First-principles data

formula; symmetry; system; theory; remark; volume [A^3/atom]; measured
zinc-blende GaAs; F-43m; -1.2% uniaxial strain along [110]; GGA-PBEsol; -; 23; unstrained GaAs (F-43m): volume = 22.59 Å³/atom (diffraction)
rhombohedral WMoN; R3m; -; GGA-PBEsol; -; 12; -
hexagonal close-packed yttrium; -; +0.75% biaxial strain in the (11-20) plane; GGA-PBE; -; 33; unstrained Y (P63/mmc): volume = 33.18 Å³/atom (diffraction)
orthorhombic VWC; Pmn21; -; GGA-PBEsol; -; 11; -
trigonal RuRh; P-3m1; -; GGA-PBEsol; -; 13; -
W3Cu; Pm-3m; -; revPBE; -; 15; -
B2 cobalt aluminide; Pm-3m; at 6 GPa; EAM (force field); -; 11; -
cubic lithium sulfide; -; -1% uniaxial strain along [111]; GGA-PBEsol; doubtful; 15; unstrained Li2S (Fm-3m): volume = 15.62 Å³/atom (diffraction)
rock-salt strontium oxide; -; at 6 GPa; GGA-PBEsol; -; 16; SrO (Fm-3m) at ambient pressure: volume = 17.19 Å³/atom (298 K, diffraction)
tetragonal diplatinum silicide; -; -; r²SCAN; -; 15; volume = 15.49 Å³/atom (diffraction)
half-Heusler YNiSb; -; at 1.5 GPa; PET-OMat-S (machine-learned potential); -; 21; YNiSb (F-43m) at ambient pressure: volume = 20.96 Å³/atom (diffraction)
tiemannite (mercury selenide); -; at 4 GPa; PBE+D4; -; 28; HgSe (F-43m) at ambient pressure: volume = 28.15 Å³/atom (diffraction)
rhombohedral Li3In2; R-3m; -; GGA-PBEsol; -; 18; volume = 19.18 Å³/atom (diffraction)
SrAlGeH; P3m1; -; revPBE; -; 20; -
NiAs-type PtSn; P63/mmc; -2.4% biaxial strain in the (0001) plane; optB88-vdW; -; 20; unstrained PtSn (P63/mmc): volume = 19.91 Å³/atom (diffraction)
tetragonal ordered AlP0.25As0.75; I-42m; -; GGA-PBEsol; -; 22; -
brucite (MgH2O2); -; -; PBE+D3(BJ); -; 8; volume = 8.15 Å³/atom (diffraction)
beta-mercury sulfide; -; -; GGA-PBEsol; -; 26; volume = 25.05 Å³/atom (diffraction)
CaCl2; Fm-3m; -; LDA; -; 23; CaCl2 (Pnnm): volume = 28.09 Å³/atom (diffraction)
hexagonal antimony monoiodide (SbI); P63/mmc; -; r²SCAN; -; 31; -
tetragonal RhPtNiAl3; P4mm; -; GGA-PBE; -; 13; -
BaPb3Se4; Pm-3m; -; GGA-PBEsol; -; 30; -
T2-MgAl2C2; P-3m1; at 4 GPa; PET-OMat-S (machine-learned potential); -; 11; MgAl2C2 (P-3m1) at ambient pressure: volume = 11.49 Å³/atom (298 K, diffraction)
rhombohedral K4ZnAs2; R-3m; +2% biaxial strain in the (0001) plane; GGA-PBEsol; -; 37; unstrained K4ZnAs2 (R-3m): volume = 36.67 Å³/atom (293 K, diffraction)
rock-salt potassium bromide; -; at 3 GPa; GGA-PBEsol; -; 31; KBr (Fm-3m) at ambient pressure: volume = 35.94 Å³/atom (diffraction)
marcasite-type FeSe2; Pnnm; +2.4% biaxial strain in the (100) plane; GGA-PBEsol; -; 16; unstrained FeSe2 (Pnnm): volume = 16.48 Å³/atom (50 K, diffraction)
trigonal NiCuRu; P3m1; -; GGA-PBEsol; -; 12; -
zinc-blende Si0.5Ge0.5; -; at 1.5 GPa; LDA; -; 20; -
cubic LaZn; Pm-3m; at 4 GPa; LDA; -; 23; LaZn (Pm-3m) at ambient pressure: volume = 26.37 Å³/atom (diffraction)
rock-salt SrTe; Fm-3m; +1.6% biaxial strain in the (001) plane; PET-OMat-S (machine-learned potential); -; 39; -
trigonal AlBP2; P3m1; -; PET-OMAD-S (machine-learned potential); -; 16; -
cubic TcSi; P213; -; PET-OMAD-S (machine-learned potential); -; 13; -